Q: What does GFN1-xTB (tight binding) give for tetragonal ordered Al0.5Ga0.5P (P-4m2) (under uniaxial strain of -1.5% in the [110] direction)?
A: The lowest optical-branch frequency at the BZ center (negative for an imaginary mode) is 105.1 1/cm.

Task: estimate the LDA result for tetragonal Zr5SiN8 (I-4).
Answer: average volume per atom 12.7 A^3/atom

Q: What does PBE give for FeCoNi (I4mm) (-1% biaxial strain in the (100) plane)?
A: The c is 10.72 Å, the ρ is 8.673 g/cc, the average distance from each atom to its closest neighbor is 2.465 Å, the minimum first-shell coordination distance d_min of Fe is 2.465 Å, the largest Fe–ligand distance in the first coordination shell is 2.528 Å and the strain perpendicular to the (100) plane is 0.937 %.

Task: estimate the PBEsol result for monoclinic LiCuGa2S4 (C2).
Answer: average volume per atom 18.9 A^3/atom

Task: estimate the Stillinger-Weber (force field) result for trigonal Cd3Zn3S5Te (P3m1).
Answer: lowest optical-branch frequency at the BZ center (negative for an imaginary mode) 36.55 1/cm

Q: What does r2SCAN give for In2GaAlO6 (R3)?
A: The ΔEf is -2.22 eV/atom.

Task: estimate the LDA result for Sn3Si4C3Ge4 (R3m) (remark: doubtful: it includes the strain energy of another functional's geometry).
Answer: ΔEf 0.39 eV/atom

Task: estimate the GFN1-xTB (tight binding) result for zinc-blende gallium nitride (F-43m).
Answer: average volume per atom 12.9 A^3/atom
Experiment gives GaN (P63mc) a volume of 11.52 Å³/atom (diffraction).

Task: estimate the HSE06@PBE result for tetragonal CdZrO2Br2 (P4mm) (under 2 GPa pressure).
Answer: calculated band gap 2.91 eV

Q: What does r2SCAN give for monoclinic ordered Ge0.75Si0.25O2 (C2)?
A: The calculated min. direct gap is 4.476 eV.

Task: estimate the PBE0@PBE result for tetragonal LiBiO2 (P4mm) (+4.5% (100) biaxial strain, out-of-plane dimension fixed) (remark: doubtful: the step to a band edge, which was taken from another method's bands, may not hold here).
Answer: calculated min. direct gap 3.160 eV

Task: estimate the PBEsol result for rhombohedral bromide of Millon's base (R3m) (under 2 GPa pressure).
Answer: average volume per atom 22.3 A^3/atom

Task: estimate the PBEsol result for NiAs-type MnSe (P63/mmc) (-1% uniaxial strain along [1-100]).
Answer: calculated band gap 0.00 eV
Experimentally, unstrained MnSe (NaCl type, Fm-3m) has a band gap of 2.5 eV.

Task: estimate the PW91 result for hexagonal Na3Cl2Br (P-6m2) (+1.5% isotropic strain within the (0001) plane).
Answer: total energy per atom referenced to zero strain 1.766 meV atom⁻¹ and half-trace of the in-plane stress tensor (compression negative) 0.744 GPa

Task: estimate the LDA result for orthorhombic MgCoGeO4 (Imma) (+1% isotropic strain within the (010) plane).
Answer: total magnetic moment per atom 0.00 Bohr magnetons per atom

Task: estimate the PBEsol result for trigonal ordered In0.5Al0.5As0.5Sb0.5 (P3m1) (lattice parameters set to GaAlAsSb values).
Answer: average distance from each atom to its closest neighbor 2.484 Å and mean In-site bond distance (CN = 4) 2.602 Å

Q: What does PBE give for tetragonal Ti4H5 (P-42m) (-3% isotropic strain within the (001) plane)?
A: The average volume per atom is 8.9 A^3/atom.

Q: What does rigid-ion Morse (force field) give for trigonal ordered Ge0.25Si0.75O2 (P321) (P321 ordering, 12% unlike pairs)?
A: The average volume per atom is 17.5 A^3/atom.

Task: estimate the GW (G0W0@PBE) result for trigonal Ga2AlPAs2 (P3m1) (+1% (0001) biaxial strain, out-of-plane dimension fixed).
Answer: calculated min. direct gap 1.309 eV

Q: What does PBEsol give for cubic cobalt (Fm-3m)?
A: The K0 is 246 GPa.
Experiment gives it a bulk modulus of 187 GPa (fcc).

Q: What does PBEsol give for orthorhombic ordered Zr0.5Ti0.5Si (Pmn2_1) (under uniaxial strain of -4.5% in the [010] direction) (remark: doubtful: the average over energy may be far from the value at the Fermi level itself, and can even change the other way)?
A: The D(E) averaged from about 0.2 eV below to about 0.2 eV above EF is 0.291 states/eV per atom.

Task: estimate the SevenNet-l3i5 (machine-learned potential) result for SiGe3 (P3m1).
Answer: average volume per atom 22.9 A^3/atom

Task: estimate the PBEsol result for trigonal B4N3Sb (P3m1).
Answer: ΔEf -0.29 eV/atom

Task: estimate the PET-OMat-S (machine-learned potential) result for TaNb4C5 (R-3m).
Answer: lowest optical-branch frequency at the BZ center (negative for an imaginary mode) 83.02 1/cm